Calculated properties

With PET-MAD-S 1.6 (machine-learned potential), we obtain for Rh4CuAl3 (R-3m, No. 166) a formation energy of -0.91 eV/atom.
Calculations on RuPd4PtSi3 (Amm2, No. 38) with optB86b-vdW (remark: doubtful: it includes the strain energy of another functional's geometry) yield a formation energy of -0.57 eV/atom.
With vdW-DF-cx, we obtain for CdSiP2 chalcopyrite (uniaxial [110] strain of -2.4%) a direction-averaged hole mass m_h (harmonic mean) of 0.286 m0. Experiment gives unstrained CdSiP2 (chalcopyrite, I-42d) a hole mass of 0.7 m_e.
Calculations on Ni2Au (P-3m1, No. 164) with DFT (PBEsol) yield a V/N of 12.9 Å^3/atom.
With DFT (PBEsol), we obtain for defect chalcopyrite HgGa2Se4 (uniaxial [001] strain of +3%) a V/N of 25.6 Å^3/atom.
With DFT (PBEsol), we obtain for Cr10FeCo (I4/mmm, No. 139) a net magnetization of 0.35 μ_B/atom.
Calculations on Sr2TeSe2 (I4/mmm, No. 139) (under 4 GPa) with DFT (r2SCAN) yield a V/N of 28.4 Å^3/atom.
With DFT (r2SCAN), we obtain for Ga2AlAs3 (I-4m2, No. 119) (remark: without LO-TO splitting) a maximum zone-center phonon frequency (no LO-TO splitting) of 382 cm-1.
With AM05, we obtain for TiTaMo4 (Cmmm, No. 65) a DOS near E_F (about ±0.2 eV) of 0.578 states/eV per atom.
With hybrid DFT (HSE06), we obtain for Zn3Hg3Se5Te (C2/m, No. 12) (cell parameters taken from Zn3Sn3Se5Te) a theoretical bandgap of 0.00 eV.
With AM05, we obtain for pyrochlore Bi2Ir2O7 an optical reflectance for 589 nm light of 16.36 %, an optical constant n at 589 nm of 2.292, an extinction coefficient at 589 nm of 0.353, an optical constant n at 193 nm of 1.727 and an extinction coefficient at 193 nm of 1.625.
With SevenNet-l3i5+D3(BJ) (machine-learned potential), we obtain for CO2 (P42/mnm, No. 136) (under 4 GPa) a V/N of 11.6 Å^3/atom. In the lab, CO2 (Pa-3) at ambient pressure shows a volume of 14.82 Å³/atom (150 K, diffraction).
Calculations on LiCrS2 (P-3m1, No. 164) (cell parameters taken from LiCrSe2) with DFT (PBEsol) yield a net magnetization of 0.75 μ_B/atom.
With r2SCAN+D3(BJ), we obtain for C8H18N2Te4 (C2/m, No. 12) (under biaxial strain of +0.75% in the (100) plane) a conduction-band effective mass of 1.28 m0.
Calculations on Pt3RuNi4 (Pmm2, No. 25) with DFT (r2SCAN) yield a DOS near E_F (about ±0.2 eV) of 1.135 states/eV per atom, a spin polarization near the Fermi level of -33.92 % and a highest spin magnetic moment among all atomic sites of 0.899 μB.
Calculations on Li2CsAsI6 (R-3, No. 148) with DFT (PBEsol) yield a direction-averaged hole mass m_h (harmonic mean) of 1.019 m0, a G_H of 5.86 GPa, a modulus of elasticity (Hill average) of 14.86 GPa, an elastic tensor component C11 of 25.54 GPa and an elastic tensor component C12 of 7.56 GPa.
Calculations on IAtCl2 (P-1, No. 2) (under 0.5 GPa) with ωB97X yield a theoretical minimum direct band gap of 5.425 eV.
Calculations on LuFeGa5 (P4/mmm, No. 123) with PET-OMat-S (machine-learned potential) (remark: without LO-TO splitting) yield a maximum zone-center phonon frequency (no LO-TO splitting) of 271 cm-1.
Calculations on FeRh4AuGa2 (P4/mmm, No. 123) (under biaxial strain of +1.5% in the (001) plane) with hybrid DFT (HSE06) yield a theoretical bandgap of 0.00 eV.
Calculations on PdNi7 (P-6m2) with hybrid DFT (HSE06) (remark: doubtful: the cell isn't fully relaxed) yield a DOS near E_F (about ±0.2 eV) of 0.266 states/eV per atom, a spin polarization near the Fermi level of -21.39 % and a highest spin magnetic moment among all atomic sites of 1.030 μB.
With HSE06+D3, we obtain for CO (Pnma) (at 0.5 GPa) a lattice parameter a of 7.416 Å, a lattice parameter b of 5.580 Å, a length of lattice vector c of 3.814 Å, a crystallographic density D_x of 1.179 g/cm3 and a mean distance to the closest neighbouring atom of 1.131 Å. Measurements on CO (solid) at ambient pressure find a density of 1030 kg/m³ (solid cryogen).
Calculations on SrNiF4 (Cmcm, No. 63) with SOGGA (remark: doubtful: it includes the strain energy of another functional's geometry) yield a formation energy of -2.68 eV/atom.
With DFT (PBEsol), we obtain for IrF4 (Fdd2, No. 43) a theoretical bandgap of 0.00 eV.
Calculations on Zr6RuGa2 (P-62m) with SevenNet-l3i5 (machine-learned potential) yield a K_0 of 101 GPa.
Calculations on NiGeO3 (R-3, No. 148) (R-3 ordering, 62% unlike pairs) with DFT (PBEsol) (remark: not the ground state) yield a v_t (polycrystal) of 3.466 km s⁻¹ and a θ_D from elastic constants of 542.0 K.
With DFT (r2SCAN), we obtain for BeHg4Se3S2 (Imm2, No. 44) (under 2 GPa) a V/N of 24.6 Å^3/atom.
Calculations on Co3Pb (Cmcm, No. 63) with WC (remark: doubtful: it includes the strain energy of another functional's geometry) yield a formation energy of 0.37 eV/atom.
Calculations on MnCoF6 (R-3, No. 148) with MACE-MPA-0 (machine-learned potential) (remark: not the ground state) yield a V/N of 13.0 Å^3/atom.
Calculations on PbZnTe2 (R3m, No. 160) (under biaxial strain of +2% in the (0001) plane) with HSE06+D3 yield a V/N of 35.7 Å^3/atom.
Calculations on Mg4Zn3O7 (R-3m, No. 166) (under 4 GPa) with LAK yield a conduction-band effective mass of 0.38 m0.
With r2SCAN+D3(BJ), we obtain for gray As (R-3m) (-1% uniaxial strain along [1-100]) (remark: doubtful) a length of lattice vector c of 10.71 Å. Measurements on unstrained As (α (A7), R-3m) find a = 3.76, c = 10.55 Å (hexagonal axes).
Calculations on HfCu2 (I4/mmm, No. 139) with DFT (r2SCAN) yield a crystallographic density D_x of 11.44 g/cm3, a mean distance to the closest neighbouring atom of 2.629 Å, a lattice parameter a of 3.254 Å, a length of lattice vector c of 8.381 Å and an average Cu-site bond length (10 nearest neighbors) of 2.704 Å.